First-principles data

With r2SCAN+U, we obtain for MgMn4O8 [Imm2, #44] a total magnetic moment per atom of 0.00 μB per atom.
With a learned potential, on a structure that the potential relaxed and DFT didn't, we obtain for PdBe6P2 [Immm, #71] a MLIP-relaxed volume (no DFT relaxation) of 11.58 Å^3/atom, an E_f (MLIP energy and geometry, not DFT-relaxed) of -0.111 eV per atom and a ML-potential decomposition energy (negative if stable, structure relaxed by the potential and not by DFT) of 264 meV/atom.
With DFT (r2SCAN), we obtain for MnPdAu [Imm2, #44] a calculated energy gap of 0.00 eV.
Calculations on MnZn2As2 [P-3m1, #164] with DFT (r2SCAN) yield a site magnetic moment (max.) of 4.41 μ_B, a net magnetization of 0.00 T, a Fermi-level spin polarization magnitude of 0.0 % and a ferromagnetic stabilization energy relative to the lowest competing magnetic order of -31 meV per magnetic atom.
Experimentally, MnO2 (phase not stated) has a density of 5 g/cm³ (298 K) and a cohesive energy of 1299.1 kJ/mol (298 K). With DFT (r2SCAN), we obtain for MnO2 [P42/m] a density of 3.51 g/cm^3, an energy relative to the most stable decomposition products of 39 meV/atom and an E_coh of 4.94 eV per atom.
With DFT (r2SCAN), we obtain for YTaCo4Sn2 [I41/amd, #141] an E_form of -0.24 eV per atom.
With DFT (r2SCAN), we obtain for Fe17Al12Si11 [P4/mmm, #123] a mean atomic volume of 11.1 Å^3/atom.
With DFT (PBE), we obtain for χ-WCo3 a shear modulus of 146.7 GPa and an E of 375 GPa.
In the lab, MnCN2 (R-3m) shows a band gap of 3.4 eV (powder, 295 K, N K-edge X-ray emission and absorption). Calculations on MnCN2 (manganese(II) carbodiimide) [P63/mmc, #194] with hybrid DFT (HSE06) yield a calculated energy gap of 3.29 eV.
Calculations on NiMnS2 [Pmc21, #26] with r2SCAN+rVV10 yield an E_form of -0.72 eV per atom.
Calculations on cubic double perovskite Ba2YMoO6 with DFT (r2SCAN) yield a total magnetic moment per atom of 0.10 μB per atom.
Calculations on PbMnF6 [R-3, #148] with r2SCAN+U yield a density of 5.06 g/cm^3 and an energy relative to the most stable decomposition products of 154 meV/atom.
Calculations on PrMgZn4 [F-43m, #216] with DFT (r2SCAN) yield a mean atomic volume of 18.5 Å^3/atom.
Calculations on AuInP2 [C2221, #20] with DFT (r2SCAN) yield a mean atomic volume of 28.3 Å^3/atom.
Calculations on Rb2Te2 [I4/mmm, #139] with hybrid DFT (HSE06) yield a calculated energy gap of 0.76 eV.
Calculations on CaCu2S2 [Pnnm] with r2SCAN+rVV10 yield an E_form of -1.07 eV per atom.